1. Rb2YScS4 (P-3m1): optB86b-vdW volume 25.3 A^3/atom
2. Cd3Pt4Hg (I4/mmm, No. 139): HSE06 hybrid DFT lowest Γ-point phonon frequency excluding acoustic modes (imaginary reported as negative) 70.31 cm⁻¹
3. Ga4NP3 (R3m): GGA-PBEsol volume 17.9 A^3/atom
4. Li5AuO2Te (P4/mmm, No. 123): PET-OMAD-S (machine-learned potential) (remark: without LO-TO splitting) maximum zone-center phonon frequency (no LO-TO splitting) 595 cm⁻¹
5. BaSrGe4Sb4 (P2/m, No. 10): r²SCANh calculated smallest direct gap 0.296 eV
6. ZrIr2In (Pmmm, No. 47): HSE06 hybrid DFT calculated band gap 0.00 eV
7. Hf3ScN (Cmcm): PET-OMAD-S (machine-learned potential) B0 106 GPa
8. CaCd2Sb2 (C2/m, No. 12): GGA-PBEsol volume 27.9 A^3/atom [expt.: CaCd2Sb2 (P-3m1): volume 28.44 Å³/atom (diffraction)]